DFT results

According to SevenNet-0 (machine-learned potential), Y3Ni2MnAl3 (space group P-62m) has a volume per atom of 18.4 Å³ per atom.

According to rev-vdW-DF2, Zr₅Au₃ (space group P4/mmm, tetragonal) has a volume per atom of 20.5 Å³ per atom.

At the PBEsol+D3(BJ) level, CH₃Br (space group Cmc2₁, orthorhombic) shows a volume per atom of 11.6 Å³ per atom.

At the rev-vdW-DF2 level, SnS (space group P4/nmm, tetragonal) shows a volume per atom of 25.1 Å³ per atom. Experimentally, SnS (Pnma) has a volume of 24.19 Å³/atom (diffraction).

At the DFT-LDA level, Na₂LiSbTe₄ (space group I-4, tetragonal) shows a volume per atom of 31.3 Å³ per atom.

At the r²SCAN level, Pb₄Se₃Te (space group Pmmm, orthorhombic) shows a volume per atom of 30.9 Å³ per atom.

According to HSE, BaLi2HfSe4 (space group I-42m) has a volume per atom of 27.2 Å³ per atom.

According to GGA-PBEsol, Mg₃Hg₅S₈ (space group R3m, rhombohedral) has a volume per atom of 24.4 Å³ per atom.

At the r²SCAN level, Hf₃Sn (space group Pm-3n, cubic) shows a volume per atom of 21.5 Å³ per atom.

At the PET-OMat-S (machine-learned potential) level, TiNb₂Mn₃ (space group P4/mmm, tetragonal) (+2.4% uniaxial strain along [001]) shows a volume per atom of 14.2 Å³ per atom.

At the HSE level, Ti₂In (space group Cmcm, orthorhombic) shows a volume per atom of 18.3 Å³ per atom.

According to r²SCAN, InAu₂Bi (space group Pmmn, orthorhombic) has a volume per atom of 24.1 Å³ per atom.

At the r²SCAN level, Mo₁₂Al₃Ir (space group Fm-3, cubic) shows a volume per atom of 15.3 Å³ per atom.

According to r²SCAN, AgCu (space group R-3m, rhombohedral) (+0.75% uniaxial strain along [0001]) has a volume per atom of 14.6 Å³ per atom.

At the PET-OMat-S (machine-learned potential) level, V₆RuCo (space group Pm-3, cubic) (-0.5% uniaxial strain along [001]) shows a volume per atom of 13.1 Å³ per atom.

At the mBEEF level, Ba₂Sc₂O₅ (space group P4/mmm, tetragonal) shows a volume per atom of 16.0 Å³ per atom.

At the r²SCAN level, BaVAs₂O₈ (space group C2/m, monoclinic) (at 10 GPa) shows a volume per atom of 12.5 Å³ per atom. When BaVAs2O8 (P21/c) at ambient pressure is measured, the volume is 13.99 Å³/atom (diffraction).

At the r²SCAN level, YAl₂Ga₆ (space group P6/mmm, hexagonal) shows a volume per atom of 18.2 Å³ per atom.

According to r²SCAN, KRbLiHgF6 (space group P4/nmm) has a volume per atom of 14.8 Å³ per atom.

According to r²SCAN+D3(BJ), ReSSe (space group Cm) has a volume per atom of 19.2 Å³ per atom.

At the GGA-PBEsol level, MnIr₂Al₄ (space group R-3m, rhombohedral) shows a volume per atom of 14.7 Å³ per atom.

According to HSE, In₂HfSiO₇ (space group Cm, monoclinic) (+0.8% uniaxial strain along [001]) has a volume per atom of 13.6 Å³ per atom.

At the r²SCAN level, Au₄Ag₃CdIn (space group P-1, triclinic) (P-1 order with 67% unlike pairs) shows a volume per atom of 18.1 Å³ per atom.

At the PET-OMAD-S (machine-learned potential) level, BaTiSb₂ (space group Cmcm, orthorhombic) shows a volume per atom of 29.9 Å³ per atom.